Calculated properties

We ran DFT-r2SCAN on the (001) surface of rock-salt AgCl (space group Fm-3m) (16.3 Å film) and found that its computed E_gap is 1.51 eV. Measurements on bulk AgCl (rock-salt, Fm-3m) find a band gap of 3.2 eV (300 K, indirect). When alpha-strontium disilicide (001) (6.6 Å film) is calculated with DFT-PBE, the computed E_gap is 0.00 eV. As measured, bulk SrSi2 (P4332) has a band gap of 0.04 eV (polycrystal, electrical transport). We ran DFT (LDA) on HfPtSe4 (space group C2/m, #12) (remark: doubtful: the gap is so narrow that the bands may be crossed or inverted) and found that its computed E_gap is 0.09 eV. We ran r2SCAN+D3(BJ) on a two-dimensional (2D) nanosheet of ordered GaTe0.25Se0.25S0.5 (space group Cm, #8) (1 layer) and found that its computed E_gap is 1.85 eV. When matlockite-type BaFCl (100) (space group P4/nmm, #129) (4.4 Å film) is calculated with HSE06@PBE, the computed E_gap is 6.89 eV. When a sheet of Mo2S3Se (space group Pm) (2 layers) is calculated with HSE06@PBE, the computed E_gap is 1.50 eV. Experiment gives Mo2S3Se (alloy, P63/mmc) an optical gap of 1.79 eV (1 layer, photoluminescence). When the (110) surface of orthorhombic tridymite (SiO2) (space group C2221) (4.4 Å film) is calculated with HSE06@PBE, the computed E_gap is 7.28 eV. In experiments on bulk SiO2 (phase not stated), the band gap is 9.0 eV (300 K). When arsenic trisulfide (As2S3) (space group P-1, #2) is calculated with PBE+D3(BJ), the computed E_gap is 1.52 eV. As measured, As2S3 (amorphous) has an optical gap of 2.34 eV (optical absorption). We ran PBE+D4 on a sheet of ZnSiCS (space group R3m) (5 layers) and found that its computed E_gap is 0.00 eV. When a two-dimensional (2D) nanosheet of platinum disulfide (PtS2) (space group P-3m1, #164) (2 layers) is calculated with PBE+D3(BJ), the computed E_gap is 0.78 eV. Experimentally, PtS2 (1T layered, P-3m1) has a band gap of 1.03 eV (few layers, film, 3.8 nm, 77 K, STS). When the (100) surface of titanium orthosilicate (TiSiO4) (space group Cmmm, #65) (12.5 Å film) is calculated with DFT-HSE06, the computed E_gap is 2.77 eV. When a two-dimensional (2D) nanosheet of diindium pentatelluride (In2Te5) (space group Cmc21, #36) (2 layers) is calculated with PBE+D3(BJ), the computed E_gap is 0.89 eV. When layered lithium cobalt oxide (11-20) (space group R-3m, #166) (5.7 Å film) is calculated with DFT (LDA), the computed E_gap is 0.00 eV. When the (11-20) surface of LaYO3 (space group P-3m1) (3.8 Å film) is calculated with DFT-PBE, the computed E_gap is 2.75 eV. When GaAl3As3Bi (11-20) (space group R3m, #160) (10.3 Å film) is calculated with DFT-HSE06, the computed E_gap is 0.90 eV. When ordered Sn0.5Ge0.5Se0.5Te0.5 (space group Pm, #6) is calculated with DFT (LDA), the computed E_gap is 0.16 eV. We ran GW (G0W0 from PBE) on ordered AlSb0.5As0.5 (space group P-4m2, #115) and found that its computed E_gap is 1.24 eV. We ran DFT (LDA) on Sn2CGe (space group P3m1, #156) and found that its computed E_gap is 0.00 eV. We ran AM05 on diamond-cubic germanium (space group Fd-3m, #227) and found that its computed E_gap is 0.00 eV. When BeZnO2 (110) (space group I-42d, #122) (7.6 Å film) is calculated with HSE06@PBE, the computed E_gap is 4.35 eV. We ran HSE06@PBE on RbInBr4 (010) (space group P21/c, #14) (3.6 Å film) and found that its computed E_gap is 3.56 eV. When a (10-10) thin film of magnesium telluride (MgTe) (about 12 Å thick, with S for the outermost Te) is calculated with PBE+D3+SOC, the computed E_gap is 2.22 eV. We ran DFT-PBEsol on the (010) surface of Ta2O5 (space group Pmmn) (19.5 Å film) and found that its computed E_gap is 0.92 eV. In the lab, bulk Ta2O5 (phase not stated) shows a band gap of 3.9 eV. We ran revPBE on CsCl-type YAu (110) (10.2 Å film) and found that its computed E_gap is 0.00 eV.